DFT results

- Ge2V2Te5 (space group P-3m1), ordered P-3m1 structure with 43% unlike-atom pairs: rVV10 volumetric mass density 5.949 g/cc, nearest-neighbor distance averaged over all atoms 2.825 angstrom, a 4.066 angstrom, unit-cell parameter c 34.51 angstrom
- TiSiC2 (space group R3m): PET-OMAD-S (machine-learned potential) c44 35.50 GPa, Poisson's ratio (Voigt–Reuss–Hill average) 0.329
- SnCdPbTe3 (space group Cm): PET-OMat-S (machine-learned potential) lowest Γ-point phonon frequency excluding acoustic modes (imaginary reported as negative) 23.45 cm⁻¹
- NbWS2Se2 (space group P3m1): rSCAN electronic density of states near the Fermi level (within about 0.2 eV) 0.449 states/eV per atom
- rutile-type NiF2, -1.2% biaxial strain parallel to (001): PBE+U max. atomic spin moment ms 1.870 μB, total energy per atom referenced to zero strain 2.087 meV/atom, average in-plane stress (σxx + σyy)/2 (tensile > 0) -2.054 GPa [experimental value: unstrained NiF2 (rutile with small orthorhombic distortion below TN, P42/mnm): ordered moment = 1.96 μB (single crystal, for Ni, 10 K, high-energy nonresonant magnetic x-ray diffraction)]
- MoSeTe (space group P63mc), -1% biaxial strain parallel to (0001): PBE+D3(BJ) total energy per atom referenced to zero strain 2.744 meV/atom, average in-plane stress (σxx + σyy)/2 (tensile > 0) -1.944 GPa
- MoGeSi (space group P4/mmm): r2SCAN meta-GGA electronic density of states near the Fermi level (within about 0.2 eV) 0.103 states/eV per atom
- VWSe2Te2 (space group P-6m2): rev-vdW-DF2 electronic density of states near the Fermi level (within about 0.2 eV) 0.332 states/eV per atom, spin polarisation near the Fermi level -20.05 %, max. atomic spin moment ms 0.803 μB
- ZnMg3O4 (space group P4/mmm), pressurized to 10 GPa: DFT (PBEsol) lowest Γ-point phonon frequency excluding acoustic modes (imaginary reported as negative) 152.0 cm⁻¹
- MgZn3O4 (space group P-4m2), +4.5% uniaxial strain along [110]: rigid-ion Morse (force field) (remark: without LO-TO splitting) highest phonon wavenumber at q = 0 (without LO–TO splitting) 661 cm⁻¹
- L10 PdZn (space group P4/mmm), +0.8% uniaxial strain along [001]: DFT (PBE) electronic density of states near the Fermi level (within about 0.2 eV) 0.215 states/eV per atom, mean Fermi speed 11.65 10⁵ m/s
- marcasite FeS2: DFT (PBE) (remark: doubtful) one-third of the trace of the high-frequency dielectric tensor 20.26, isotropically averaged refractive index n(λ → ∞) 4.501 [experimental value: FeS2 (Pa-3): electronic permittivity = 19.8 (298 K), refractive index = 3.07]